Simulation summary

Task: estimate the r2SCAN result for Y<sub>3</sub>Bi<sub>5</sub>Se<sub>12</sub> (space group Pm).
Answer: mean atomic volume 30.2 Å^3/atom

Task: estimate the PBE result for Cr<sub>2</sub>B<sub>3</sub> (space group Cmcm).
Answer: mean atomic volume 7.8 Å^3/atom
In the lab, it shows a volume of 8.10 Å³/atom (diffraction).

Task: estimate the r2SCAN+U result for MnO (manganous oxide) (space group Pm-3m).
Answer: mean atomic volume 10.1 Å^3/atom
In experiments on MnO (Fm-3m), the volume is 10.97 Å³/atom (diffraction).

Q: What does r2SCAN+rVV10 give for Ba10Tb6O15I8 (space group Pmmm)?
A: The mean atomic volume is 27.7 Å^3/atom.

Q: What does r2SCAN give for PbCl2-type europous chloride?
A: The mean atomic volume is 25.2 Å^3/atom.

Q: What does r2SCAN give for KFeO (space group I4/mmm)?
A: The mean atomic volume is 20.7 Å^3/atom.

Q: What does r2SCAN give for PaSiN<sub>3</sub> (space group R-3c)?
A: The mean atomic volume is 10.1 Å^3/atom.

Q: What does r2SCAN give for YbAuSi (space group P63/mmc)?
A: The mean atomic volume is 20.9 Å^3/atom.
As measured, YbAuSi (Imm2) has a volume of 19.49 Å³/atom (diffraction).

Q: What does r2SCAN+U give for NaNiF<sub>4</sub> (space group Cmc2<sub>1</sub>)?
A: The mean atomic volume is 11.9 Å^3/atom.

Task: estimate the r2SCAN result for BaPt (space group P6<sub>3</sub>/mmc).
Answer: mean atomic volume 30.5 Å^3/atom
Measurements on it find a volume of 30.01 Å³/atom (293 K, diffraction).

Q: What does PBE give for V<sub>2</sub>WReB<sub>4</sub> (space group Imm2)?
A: The mean atomic volume is 9.7 Å^3/atom.

Task: estimate the r2SCAN+U+rVV10 result for MnVBr<sub>6</sub> (space group R-3).
Answer: mean atomic volume 25.9 Å^3/atom

Task: estimate the r2SCAN+rVV10 result for Fr3AlCl6 (space group Pbcm).
Answer: mean atomic volume 32.6 Å^3/atom

Task: estimate the r2SCAN result for tetragonal Na3SbS4 (space group P-421c).
Answer: mean atomic volume 23.3 Å^3/atom
Measurements on it find a volume of 23.39 Å³/atom (diffraction).

Q: What does r2SCAN give for FeRh3PdAl3 (space group R-3m)?
A: The mean atomic volume is 13.4 Å^3/atom.

Q: What does r2SCAN give for ZrNb<sub>3</sub>O<sub>6</sub> (space group R-3) (non-spin-polarized)?
A: The mean atomic volume is 14.1 Å^3/atom.

Task: estimate the r2SCAN result for TlBa<sub>2</sub>TaO<sub>6</sub> (space group C2/m).
Answer: mean atomic volume 14.9 Å^3/atom

Q: What does r2SCAN give for Li3Cu5GaGe3 (space group Imm2)?
A: The mean atomic volume is 13.0 Å^3/atom.

Q: What does r2SCAN give for Li<sub>2</sub>CuCr<sub>2</sub>O<sub>8</sub> (space group P-1)?
A: The mean atomic volume is 11.8 Å^3/atom.

Q: What does HSEsol give for BaSrS<sub>2</sub> (space group R-3m)?
A: The mean atomic volume is 29.2 Å^3/atom.

Task: estimate the r2SCAN result for antiperovskite Ca<sub>3</sub>GeN.
Answer: mean atomic volume 22.0 Å^3/atom
In experiments on Ca3GeN (Pm-3m), the volume is 21.53 Å³/atom (diffraction).

Task: estimate the r2SCAN+U result for MoP<sub>2</sub>O<sub>7</sub> (space group P2<sub>1</sub>).
Answer: mean atomic volume 13.8 Å^3/atom
Experiment gives MoP2O7 (Pa-3) a volume of 12.53 Å³/atom (diffraction).

Q: What does r2SCAN give for Sr<sub>2</sub>Co<sub>2</sub>GaC (space group Immm)?
A: The mean atomic volume is 20.0 Å^3/atom.

Q: What does r2SCAN+D4 give for dimorphite (tetraarsenic trisulfide)?
A: The mean atomic volume is 26.5 Å^3/atom.
In experiments on it, the volume is 26.28 Å³/atom (diffraction).